r2SCAN+rVV10 run on NaAuSi (space group Imma) finished: volume = 22.0 Å³ per atom
r²SCAN run on monoclinic lithium carbonate (space group #9) finished: volume = 10.9 Å³ per atom [observed: Li2CO3 (C2/c): volume = 9.74 Å³/atom (diffraction)]
HSE06 run on SrGe2O5 (space group Cmce) finished: volume = 11.5 Å³ per atom
PBE run on rhombohedral silver metavanadate (space group #155) finished: volume = 29.8 Å³ per atom [observed: AgVO3 (C2/c): volume = 14.08 Å³/atom (diffraction)]
r²SCAN run on rhombohedral Cu5Na2S5 (space group #160) finished: volume = 17.3 Å³ per atom
r2SCAN+rVV10 run on tetragonal Ag2Cd4PdPt (space group #123) finished: volume = 17.5 Å³ per atom
r²SCAN run on BaRe2B6 (space group Immm) finished: volume = 10.8 Å³ per atom
r²SCAN run on cubic InLaLiMg (space group #216) finished: volume = 23.8 Å³ per atom
HSE06 run on tetragonal potassium ferrite (space group #122) finished: volume = 15.9 Å³ per atom [observed: KFeO2 (Pbca): volume = 15.55 Å³/atom (diffraction)]
r²SCAN run on rhombohedral Mo2O6TiV (space group #146) finished: volume = 10.8 Å³ per atom
r²SCAN run on cubic AlRe2Ta (space group #225) finished: volume = 15.2 Å³ per atom
r2SCAN+U+rVV10 run on rhombohedral MnO7Pt3 (space group #148) finished: volume = 12.4 Å³ per atom
r2SCAN+U+rVV10 run on calcite-type VBO3 (space group R-3c) finished: volume = 8.9 Å³ per atom [observed: volume = 8.64 Å³/atom (diffraction)]
r²SCAN run on SnP3 (space group R-3m) finished: volume = 21.3 Å³ per atom [observed: volume = 20.65 Å³/atom (diffraction)]
r2SCANh run on monoclinic Br3ClLi4 (space group #6) finished: volume = 23.8 Å³ per atom
PBE run on HfTi5Sb2 (space group P-4m2) finished: volume = 18.5 Å³ per atom